PBEsol run on Ga4InMgSe8 [F-43m] finished: lowest optical phonon at the zone centre (negative if imaginary) = 44.60 cm⁻¹
r2SCAN run on alpha-cristobalite-like carbon dioxide finished: shear modulus (Hill average) = 146.4 GPa, Young's modulus (Hill average) = 327.3 GPa, elastic constant C11 = 369.1 GPa, elastic constant C12 = 27.57 GPa, elastic constant C13 = 69.27 GPa, elastic constant C33 = 230.6 GPa; vs observed: CO2 (solid, Pa-3): Young's modulus 13.12 GPa (80 K)
optPBE-vdW run on Sc2Zr4C3 [C2/m] finished: energy of formation = -0.66 eV/atom
r2SCAN+SOC run on Pt3In [I4/mmm] finished: volume = 16.2 Å³/atom; vs observed: Pt3In (Pm-3m): volume 15.86 Å³/atom (diffraction)
HSE06 run on Ni2Sc2Si [Immm], (001) plane strained biaxially by -2.25% finished: lowest optical phonon at the zone centre (negative if imaginary) = 166.1 cm⁻¹
PBEsol run on Cs2GeClBr5 [I4mm] finished: energy of formation = -1.33 eV/atom
HSE06 run on beta-MoB [Cmcm] finished: density of states within about 0.2 eV of the Fermi level = 0.353 states/eV per atom, mean Fermi velocity = 6.928 10⁵ m/s
SG4 run on La2SbTe [R-3m] finished: volume = 32.9 Å³/atom
OFR2 run on Zn2Cd2SeS3 [P1] finished: volume = 21.9 Å³/atom
PBEsol run on YRh3Al2 [P6/mmm] finished: resistivity times mean free path, ρλ (in the basal plane) = 26.26 10⁻¹⁶ Ω m², resistivity times mean free path, ρλ (along c) = 5.880 10⁻¹⁶ Ω m², Poisson's ratio (Hill average) = 0.276, longitudinal speed of sound in a polycrystal = 5.968 km/s, transverse speed of sound in a polycrystal = 3.321 km/s, elastic Debye temperature = 432.6 K
PBEsol run on ZnMg3Se2Te2 [C2] finished: volume = 28.4 Å³/atom
HSE06 run on SnCuLuS3 [P2_1/m] finished: calculated smallest direct gap = 2.403 eV, hole mass (harmonic mean over directions) = 0.615 m_e
PBEsol+DMFT run on TaMoRu3Ir3 [P-6m2] finished: largest lasting moment of a d shell in the paramagnet = 0.083 μB, largest instantaneous moment of a d shell = 1.767 μB, mass enhancement of the quasiparticles = 1.099
r2SCAN run on magnesium germanium phosphide [I-42d], uniaxially strained by +2.4% along [001] finished: static permittivity = 10.7
LDA run on PbSn3Mo4O16 [R3] (remark: doubtful: it includes the strain energy of another functional's geometry) finished: energy of formation = -1.84 eV/atom
DSH run on Ba2LuAsO6 [Fm-3m] finished: calculated band gap = 6.39 eV
PBEsol run on Ba3Bi2 [P-3m1], on the lattice of Sr3Bi2 finished: mean distance to the nearest neighbour = 3.381 Å, mean distance from the Ba site to its first shell of neighbours = 3.773 Å
PBEsol run on AlNiIrNb [F-43m] finished: energy of formation = -0.54 eV/atom
r2SCAN run on Zr2N2O [I4/mmm] finished: lattice constant a = 4.013 Å, lattice constant c = 11.05 Å, density = 4.226 g/cm³, mean distance to the nearest neighbour = 2.042 Å
PBEsol run on HfSi3C4 [P-4m2], cell parameters taken from TiSi3C4 finished: lowest optical phonon at the zone centre (negative if imaginary) = 109.2 cm⁻¹
N12 run on MgHgS2 [R-3m] finished: hole mass (harmonic mean over directions) = 1.026 m_e, elastic constant C11 = 56.88 GPa, elastic constant C12 = 23.95 GPa, elastic constant C13 = 30.68 GPa, elastic constant C33 = 199.9 GPa
LDA run on scandium disilicide [P6/mmm] finished: volume = 16.0 Å³/atom; vs observed: volume 14.97 Å³/atom (diffraction)
r2SCAN run on Mg4LaGe3 [P4/mmm], cell parameters taken from SrMg4Ge3 finished: density of states within about 0.2 eV of the Fermi level = 0.323 states/eV per atom
BEEF-vdW run on Bi2ScS4Br [C2/m] finished: hole mass (harmonic mean over directions) = 0.743 m_e, shear modulus (Hill average) = 18.34 GPa, Young's modulus (Hill average) = 44.90 GPa, Poisson's ratio (Hill average) = 0.224, longitudinal speed of sound in a polycrystal = 3.136 km/s
HISS run on CoRuVSi3 [R3m], (0001) plane strained biaxially by +2% finished: calculated band gap = 0.00 eV
HISS run on Ga2Rh [I4/mcm] (remark: doubtful) finished: density of states within about 0.2 eV of the Fermi level = 0.356 states/eV per atom
HSE06 run on Al2InYN4 [I-4], (001) plane strained biaxially by +1.5% finished: calculated smallest direct gap = 3.285 eV, energy relative to the unstrained cell = 2.183 meV/atom, mean in-plane stress, positive in tension = 1.734 GPa
LDA run on Ga5In3Se5S3 [P3m1], +1.5% equibiaxial strain in (0001), other strain components zero finished: energy relative to the unstrained cell = 4.000 meV/atom, mean in-plane stress, positive in tension = 1.716 GPa
rev-vdW-DF2 run on ScZr4 [I4/m] finished: density of states within about 0.4 eV of the Fermi level = 1.429 states/eV per atom
PBEsol run on Zn2MgSe3 [Cmc2_1] finished: mean electron mass = 0.13 m_e
HSE06 run on HfCaF6 [Fm-3m] finished: calculated band gap = 9.53 eV
TM run on GaAlSrPo4 [I222] finished: energy of formation = -0.55 eV/atom